Simulation summary

PET-OMat-S (machine-learned potential) predicts that cubic HfNiPb in No. 216 has a bulk modulus K of 119 GPa.

PBE+D3(BJ) predicts that half-Heusler lithium zinc arsenide has a bulk modulus K of 61 GPa.

r2SCAN+D3(BJ) predicts that chalcopyrite magnesium germanium arsenide has a bulk modulus K of 63 GPa.

SevenNet-l3i5 (machine-learned potential) gives trigonal ZrCrSb2 in No. 164 (remark: not the ground state) a bulk modulus K of 62 GPa.

PET-OMat-S+D3(BJ) (machine-learned potential) predicts that trigonal antimony trisulfide in No. 164 has a bulk modulus K of 39 GPa. In the lab, Sb2S3 (Pnma) shows a bulk modulus of 27.2 GPa (300 K, synchrotron powder XRD).

PBE predicts that gallium antimonide (keeping the GaBi lattice) has a bulk modulus K of 26 GPa. Experiment gives unstrained GaSb (F-43m) a bulk modulus of 56.5 GPa.

PBEsol gives tetragonal ordered Li0.8Na0.2F in No. 139 a bulk modulus K of 62 GPa.

PBE predicts that AlB2-type yttrium diboride has a bulk modulus K of 166 GPa.

SevenNet-0 (machine-learned potential) predicts that CoAl in P213 has a bulk modulus K of 150 GPa. In the lab, CoAl (Pm-3m) shows a bulk modulus of 162 GPa.

PET-OMat-S (machine-learned potential) predicts that rhombohedral SrZrPd2As2 in No. 160 has a bulk modulus K of 72 GPa.

MACE-MPA-0+D3(BJ) (machine-learned potential) predicts that rhombohedral Zn2SnGeO6 in No. 146 has a bulk modulus K of 193 GPa.

PBE gives trigonal Be2ZnCd3SSe5 in No. 156 a bulk modulus K of 53 GPa.